When TlSnSbBr6 (P312) (-3.6% biaxial strain in the (0001) plane, other dimensions held) is calculated with PET-OMAD-S (machine-learned potential), the E_strain is 13.33 meV/atom and the half-trace of the in-plane stress tensor (compression negative) is -1.765 GPa.

We ran PBEsol on Mg2CoAl (P63/mmc) and found that its formation energy is -0.06 eV per atom.

When ScHfIrCo (F-43m) is calculated with vdW-DF (remark: doubtful: it includes the strain energy of another functional's geometry), the formation energy is -0.76 eV per atom.

When YAgSe2 (R-3m) is calculated with TASK, the average electron effective mass is 0.79 m_0.

When Ca2MnBiO6 (C2/m) (-0.8% uniaxial strain along [010]) is calculated with PBEsol, the average volume per atom is 12.3 Å3/atom.

We ran r2SCAN on Cd4ZnGaN2 (P-6m2) and found that its formation energy is 0.46 eV per atom.

When Lu4Sc2RhO12 (P1) is calculated with HSE06, the calculated bandgap energy is 1.19 eV.

We ran PET-MAD-S 1.6 (machine-learned potential) on VRh3 (Pm-3m) (-1.6% biaxial strain in the (001) plane) and found that its average volume per atom is 13.2 Å3/atom. As measured, unstrained VRh3 (Pm-3m) has a volume of 13.66 Å³/atom (diffraction).

We ran PET-OMat-S (machine-learned potential) on NbAu3Zn2 (P4/mmm) and found that its lowest Γ-point phonon frequency excluding acoustic modes (imaginary reported as negative) is 42.31 1/cm.

When LaFCl2 (R3m) (+0.5% uniaxial strain along [1-100]) is calculated with B3LYP, the calculated minimum vertical band gap is 6.475 eV.

We ran PBEsol on ordered Cd0.25Mg0.75S0.625Te0.375 (P3m1) and found that its average volume per atom is 26.7 Å3/atom.

When Pd3Cu2 (R-3m) is calculated with r2SCAN, the bulk modulus B is 175 GPa.

We ran GAM on SrSnF6 (R-3) and found that its average volume per atom is 21.5 Å3/atom.

We ran SevenNet-0 (machine-learned potential) on Zn4ScAlO7 (P6_3/mmc) and found that its formation energy is -2.17 eV per atom.

When TiW5Ge2 (P-4m2) (at 12 GPa) is calculated with PBEsol, the average volume per atom is 14.4 Å3/atom.

When AgFeBr2I2 (C2) is calculated with r2SCAN+rVV10, the largest atomic spin magnetic moment is 3.784 μB.